Compound & Space group & Case & experiment & Functional & Remark & Result \\
\hline
chromium nitride & No. 194 & -3% uniaxial strain along [1-100] & - & rSCAN & - & N(E) within ~0.2 eV of EF 0.644 states/eV per atom \\
TiRuO3 & R3c & - & - & optB88-vdW & - & calculated Eg (direct) 0.498 eV \\
Sc₅Sb & No. 65 & - & - & mBEEF & - & N(E) within ~0.2 eV of EF 1.470 states/eV per atom \\
Cu₂SrSnSe₄ & No. 121 & - & - & GW (G0W0@HSE06) & - & calculated band gap 1.05 eV \\
Sc₅C₃N & No. 186 & - & - & r²SCAN & - & formation energy -0.84 eV per atom \\
CaCoNi₂Ga₄ & No. 166 & - & - & GGA-PBEsol & without LO-TO splitting & top zone-centre optical mode 251 1/cm \\
BaMg2P2O8 & P-3 & -2% biaxial strain in the (0001) plane & - & TASK & - & calculated Eg (direct) 8.025 eV \\
CdCr₂GeO₆ & No. 146 & - & - & GGA-PBEsol & - & electron band mass 1.39 m_0 \\
Ta₄CrW₃N₄ & No. 107 & +1.5% biaxial strain in the (001) plane & - & r²SCAN & - & N(E) within ~0.4 eV of EF 0.302 states/eV per atom; elastic strain energy 10.86 meV atom⁻¹; mean in-plane stress (negative in compression) 9.554 GPa \\
Ba2FeNbO6 & Fm-3m & - & - & r²SCAN & - & volume per atom 13.4 Å^3/atom \\
anatase TiO2 & I41/amd & +2.25% shear strain between [001] and [110] & - & MACE-MPA-0 (machine-learned potential) & - & elastic strain energy 0.992 meV atom⁻¹; τ_shear 1.208 GPa \\
chalcopyrite copper aluminum ditelluride & - & +3% biaxial strain in the (001) plane & unstrained CuAlTe2 (I-42d): band gap = 2.06 eV & HSE & - & calculated Eg (direct) 2.029 eV; hole effective mass (harmonic mean over directions) 0.312 m_0; elastic strain energy 9.608 meV atom⁻¹; mean in-plane stress (negative in compression) 1.756 GPa \\
Fe₂Al & No. 164 & - & - & r²SCAN & - & longitudinal sound speed in the polycrystalline material 6.537 km s⁻¹; polycrystalline shear wave velocity 3.666 km s⁻¹; Debye characteristic temperature from elastic data 525.9 K \\
Ta₅Nb₃N₈ & No. 38 & - & - & TM & - & formation energy -1.21 eV per atom \\
U₂Co₂Ga & No. 127 & - & - & PET-OMat-S (machine-learned potential) & - & volume per atom 17.0 Å^3/atom \\
paraguanajuatite (bismuth selenide) & - & +1.5% uniaxial strain along [1-100] & unstrained Bi2Se3 (R-3m): volume = 28.38 Å³/atom (diffraction) & r²SCAN+D3(BJ) & - & volume per atom 29.1 Å^3/atom \\